Computed values

Crystal	Symmetry	Method	Remark	Cell volume per atom [Å³ per atom]	experimental value
tetragonal UMn₄P₂	P4₂/mnm, #136	PET-OMat-S (machine-learned potential)	-	12.9	-
monoclinic WCo₄Rh₄	Cm, #8	MACE-MPA-0 (machine-learned potential)	-	13.1	-
Sr3CaZn4O8	Pm	DFT-PBEsol	-	13.2	-
monoclinic Cd₅HgS₃TeSe₂	Cm, #8	Stillinger-Weber (force field)	-	27.2	-
monoclinic Al₃InBr₁₂	C2, #5	HSE06+D3	-	29.4	-
rhombohedral BaZn₂Al	R3m, #160	DFT-PBEsol	-	24.4	-
orthorhombic Ta₄InPbC₂	Amm2, #38	DFT (r2SCAN)	-	15.9	-
trigonal Ir₂In₃	P-3m1, #164	DFT (r2SCAN)	-	19.4	-
Y2ScTi3Pt3	Amm2	DFT (r2SCAN)	-	19.9	-
monoclinic La₄AsPSe₂	C2, #5	PET-OMAD-S (machine-learned potential)	-	27.8	-
AgCuIn2Se4	I-42m	DFT (r2SCAN)	-	26.2	-
monoclinic Pt₂Fe₃Si₂	C2/m, #12	hybrid DFT (HSE06)	doubtful: it relaxed to a cell whose proportions differ from the given one's by over 8%	13.5	-
orthorhombic NbWCo₃Ni₃	Amm2, #38	DFT-PBEsol	-	11.5	-
tetragonal LaScZnIn	P4₂/mmc, #131	HISS	-	25.5	-
cubic MoWMnAl	F-43m, #216	DFT (LDA)	doubtful	13.6	-
monoclinic Al₅N₃As₂	C2, #5	PET-OMat-S+D3(BJ) (machine-learned potential)	-	14.2	-
cubic BaZrO3	Pm-3m	hybrid DFT (HSE06)	-	14.7	volume = 14.73 Å³/atom (diffraction)
orthorhombic Hf₂ZrN	Cmmm, #65	DFT-PBEsol	-	17.2	-
tetragonal Ti₃FeIr₂	P4/mmm, #123	DFT-PBEsol	-	13.9	-
orthorhombic Ca₂GeP₂	Cmc2₁, #36	DFT-PBEsol	-	21.8	-
monoclinic Mg₂Hg₂SeTe₃	Pm, #6	hybrid DFT (HSE06)	-	32.8	-
CuSnSb2	I-42d	r2SCAN+SOC	-	29.5	-
trigonal Pt₇Pd₂	P-31m, #162	DFT-PBEsol	-	14.9	-
cubic Ta₅W₃	Im-3m, #229	PET-MAD-S 1.6 (machine-learned potential)	-	17.1	-